Computed values

According to SevenNet-0 (machine-learned potential), SnTaNbS5O (space group Cm) has a maximum zone-centre vibrational frequency of the computational cell of 438.5 cm^-1. According to rigid-ion Morse (force field), CaMnSi2O6 (space group R-3) (-3% uniaxial strain along [11-20]) has a volume per atom of 12.2 A^3/atom. Experimentally, unstrained CaMnSi2O6 (C2/c) has a volume of 11.48 Å³/atom (diffraction). At the HSE06 level, LuSeF (space group #63) shows a calculated electronic band gap of 3.46 eV. According to PBEsol, Mg<sub>3</sub>Y<sub>2</sub>Sc (space group #123) has an elastic stiffness coefficient c<sub>33</sub> of 58.44 GPa, an elastic stiffness coefficient c<sub>44</sub> of 43.05 GPa, a ħω_p (directional average) of 3.533 eV, an intraband plasma energy for polarisation parallel to the basal plane of 3.619 eV, an unscreened plasma frequency along c of 3.355 eV and a directionally averaged resistivity–mean free path product of 12.29 10⁻¹⁶ Ω m². According to PBEsol, SrTiO3 (space group R-3) has a frequency of the lowest Γ-point optical mode (negative values denote imaginary frequencies) of 134.0 cm^-1, an average high-frequency dielectric constant of 4.681, a static refractive index n(0) averaged over directions of 2.164 and a signed birefringence (n<sub>ε</sub> − n<sub>ω</sub>) of -0.214. Experimentally, SrTiO3 (Pm-3m) has an electronic permittivity of 6.1 (from refractive index squared). Experimentally, SrTiO3 (cubic, Pm-3m) has a refractive index of 2.41 (298 K). Experimentally, SrTiO3 (phase not stated) has a size of the birefringence of 0.001 (single crystal, 99% 18O-substituted, ferroelectric, approximate low-temperature maximum, zero field, rotating analyzer). According to r2SCAN, Pb3Nb2O8 (space group R-3m) (on the lattice of Ba3Nb2O8) has a frequency of the lowest Γ-point optical mode (negative values denote imaginary frequencies) of -58.25 cm^-1. According to r2SCAN, Ti2Pt2GeSi (space group R3m) (-2% biaxial strain in the (0001) plane) has a lattice strain Δd/d<sub>0</sub> of the (0001) planes of 1.571 %. According to PET-OMat-S (machine-learned potential), Au<sub>4</sub>Si (space group #121) has an E<sub>form</sub> of -0.04 eV per atom. At the HSE12 level, HfV2B6 (space group P6/mmm) shows a density of states within about 0.2 eV of the Fermi energy of 0.238 states/eV per atom, a modulus of rigidity (Hill average) of 255.2 GPa, a VRH Young's modulus of 593.4 GPa, an elastic stiffness coefficient c<sub>11</sub> of 699.3 GPa, an elastic stiffness coefficient c<sub>12</sub> of 95.73 GPa and an elastic stiffness coefficient c<sub>13</sub> of 142.8 GPa. According to QSGW, KAsF<sub>4</sub> (space group #5) (+1.5% isotropic strain within the (001) plane) has a calculated electronic band gap of 9.64 eV. According to PBEsol, SiSn (space group Pmma) (+2.4% biaxial strain in the (001) plane) has a volume per atom of 27.2 A^3/atom. According to r2SCAN, RhCo<sub>3</sub>Pt<sub>2</sub> (space group #10) has an E<sub>form</sub> of -0.10 eV per atom. At the rev-vdW-DF2 level, Mo3TiC2Ge2 (space group P3m1) (on the lattice of Nb3TiC2Ge2) shows a calculated electronic band gap of 0.00 eV. At the r2SCAN level, TaMoCuPt (space group #47) shows an E<sub>form</sub> of -0.20 eV per atom. According to r2SCAN, Hf<sub>2</sub>Nb<sub>3</sub>Pt (space group #166) has a calculated density of 12.08 g cm⁻³, an average nearest-neighbor distance of 2.846 Å, a cell length a of 5.354 Å, a c of 13.80 Å and a Nb-site bond length averaged over the 6 nearest neighbours of 2.708 Å. At the PET-OMAD-S (machine-learned potential) level, LiBeAs (space group #186) (remark: without LO-TO splitting) shows a highest phonon wavenumber at q = 0 (without LO–TO splitting) of 505 cm^-1. According to PBEsol, Ca<sub>3</sub>NbN<sub>3</sub> (space group #63) (remark: without LO-TO splitting) has a highest phonon wavenumber at q = 0 (without LO–TO splitting) of 770 cm^-1. At the PBEsol level, LaCoBN (space group P4/nmm) shows an elastic stiffness coefficient c<sub>33</sub> of 294.2 GPa, an elastic stiffness coefficient c<sub>44</sub> of 70.39 GPa, a Poisson's ratio (Voigt–Reuss–Hill average) of 0.306, a longitudinal sound velocity v<sub>l</sub> (polycrystalline) of 6.188 km s⁻¹, a polycrystalline shear wave velocity of 3.270 km s⁻¹ and a Θ<sub>D</sub> (elastic) of 469.6 K. At the mBEEF level, V<sub>4</sub>CN<sub>3</sub> (space group #25) (lattice parameters set to Ta<sub>4</sub>CN<sub>3</sub> values) shows a calculated electronic band gap of 0.00 eV. At the optB88-vdW level, BaPtZn<sub>2</sub>Si (space group #107) shows an E<sub>form</sub> of -0.56 eV per atom. According to HSEsol, Nd<sub>2</sub>BiO<sub>2</sub> (space group #139) has a volume per atom of 21.9 A^3/atom. According to r2SCAN, Ga (gallium) (space group #166) has a frequency of the lowest Γ-point optical mode (negative values denote imaginary frequencies) of 47.02 cm^-1. At the r2SCAN level, V<sub>2</sub>Ru<sub>3</sub>Zn (space group #123) (-2.4% axial strain in the [001] direction) shows a frequency of the lowest Γ-point optical mode (negative values denote imaginary frequencies) of 119.7 cm^-1. According to HSE06, Cs<sub>5</sub>CuSb<sub>2</sub> (space group #166) has a calculated electronic band gap of 1.39 eV. At the MACE-MPA-0 (machine-learned potential) level, Ba<sub>2</sub>ScNaO<sub>4</sub> (space group #123) shows a frequency of the lowest Γ-point optical mode (negative values denote imaginary frequencies) of 63.07 cm^-1. At the r2SCAN level, ordered In<sub>0.5</sub>Ga<sub>0.125</sub>Al<sub>0.375</sub>P (space group #119) shows an E<sub>form</sub> of -0.52 eV per atom. At the r2SCAN level, ZrTa<sub>2</sub>Rh<sub>9</sub> (space group #164) shows a density of states within about 0.4 eV of the Fermi energy of 0.631 states/eV per atom. According to SevenNet-l3i5 (machine-learned potential), SrCdO2 (space group P4/mmm, #123) has a volume per atom of 16.2 A^3/atom. At the HSE06 level, TaIrPtZn (space group I-4m2) (remark: without LO-TO splitting) shows a highest phonon wavenumber at q = 0 (without LO–TO splitting) of 206 cm^-1. According to PET-MAD-S 1.6 (machine-learned potential), Cd4S3Te (space group Amm2) (remark: without LO-TO splitting) has a highest phonon wavenumber at q = 0 (without LO–TO splitting) of 279 cm^-1. At the r2SCAN+SOC level, Ca<sub>2</sub>AgSn (space group #225) shows a volume per atom of 26.5 A^3/atom. At the r2SCAN level, AgZnGaSe<sub>3</sub> (space group #8) shows an E<sub>form</sub> of -0.62 eV per atom.